First-principles data

| compound | space group | system | experiment | theory | remark | result |
|---|---|---|---|---|---|---|
| monoclinic Ca2Pd6Ga | #12 | uniaxial strain ε = -2% along [100] | - | GGA-PBEsol | - | density of states within about 0.2 eV of the Fermi level 0.383 states/eV per atom; energy relative to the unstrained cell 2.615 meV/atom; uniaxial stress, positive in tension -2.397 GPa |
| monoclinic Ba2Mg6Si2Ge | #8 | - | - | LDA | - | density of states within about 0.4 eV of the Fermi level 0.387 states/eV per atom |
| rhombohedral ZnP2 | #160 | +1% equibiaxial strain in (11-20) | unstrained ZnP2 (P41212): volume 19.99 Å³/atom (diffraction) | r²SCAN | - | volume 16.1 Å³ per atom |
| monoclinic RbKMoCl4Br2 | #5 | +2.4% [001] uniaxial strain, lateral dimensions fixed | - | HISS | - | largest spin moment on one atom 1.572 μB |
| tetragonal Hf2ZrSiO8 | #111 | - | - | GGA-PBEsol | - | median energy of the optical transitions 8.952 eV |
| trigonal Ca2PbCl6 | #162 | -0.75% equibiaxial strain in (0001) | - | HSE06+D3 | - | computed smallest direct gap 5.122 eV; energy relative to the unstrained cell 0.672 meV/atom; mean in-plane stress, positive in tension -0.396 GPa |
| OsS2Br12 | C2/m | at 0.5 GPa | - | HISS | - | net magnetic moment 0.13 μB per atom |
| orthorhombic TaMnRhPt | #47 | up-up-down magnetic order | - | PBEsol+SOC | - | computed band gap 0.00 eV |
| monoclinic Au2CdSiS3Te | #8 | - | - | HSE | - | formation energy -0.31 eV per atom |
| SiGe | P-6m2 | -1.5% biaxial strain in the (10-10) plane | Si0.5Ge0.5 (diamond-type random alloy, Fd-3m): highest zone-centre phonon 490 cm⁻¹ (film, 300 K, Raman scattering) | Tersoff (force field) | without LO-TO splitting | highest zone-center phonon frequency 523 cm⁻¹ |
| ScBi3Sb2Te9 | P3m1 | -0.5% uniaxial strain along [11-20] | - | HSE06+D3 | - | mean transverse strain 0.158 % |
| tetragonal Pd6NiBi | #123 | +2% [001] uniaxial strain, lateral dimensions fixed | - | GGA-PBEsol | - | mean distance to the nearest neighbour 2.723 Å; shortest distance from Pd to its first shell of neighbours 2.693 Å; longest distance from Pd to its first shell of neighbours 2.899 Å |
| monoclinic Au8Mg3 | #12 | - | - | TM | - | density of states within about 0.4 eV of the Fermi level 0.270 states/eV per atom |
| orthorhombic Sc2Al3P3S3 | #25 | - | - | N12 | - | mean electron effective mass 1.15 electron masses |
| monoclinic Co2Ni2AgAl5 | #10 | at p = 6 GPa | - | PBEsol+DMFT | - | largest lasting moment of a d shell in the paramagnet 0.225 μB; largest instantaneous moment of a d shell 1.320 μB; mass enhancement of the quasiparticles 1.364 |
| trigonal Ba2I3Br | #164 | - | - | HSE | - | hole mass (harmonic mean over directions) 0.774 m_e |
| BaSrCa2Te8 | P422 | - | - | M08-SO | - | computed band gap 3.05 eV |
| orthorhombic NaAgO2 | #63 | - | - | TPSS | - | mean electron effective mass 0.75 electron masses |
| hexagonal TiSiC2 | #186 | [0001], [11-20] shear strain component = +3.6% | - | LDA | - | energy relative to the unstrained cell 2.596 meV/atom; shear stress 2.003 GPa |
| cubic Cd3PbSe4 | #221 | - | - | rSCAN | doubtful: it includes the strain energy of another functional's geometry | formation energy -0.60 eV per atom |
| triclinic C8H12P4 | #2 | at p = 3 GPa | - | r²SCAN+D3(BJ) | doubtful | mean electron effective mass 1.38 electron masses |
| monoclinic GaAl6NAs6 | #8 | +2.4% [100] uniaxial strain, lateral dimensions fixed | - | r²SCAN | - | computed smallest direct gap 0.677 eV |
| ε-InSe | #187 | uniaxial strain ε = +3.6% along [11-20] | unstrained InSe (P-6m2): band gap 1.31 eV (4 K, near-band-edge photoluminescence peak) | HSE12s | - | computed band gap 0.98 eV |
| monoclinic BaSbS2F | #14 | - | - | r²SCAN+D3(BJ) | - | density 4.468 g/cm³; mean distance to the nearest neighbour 2.504 Å; lattice constant a 13.66 Å; lattice constant b 6.183 Å; lattice constant c 6.040 Å; β of the conventional cell 94.14 ° |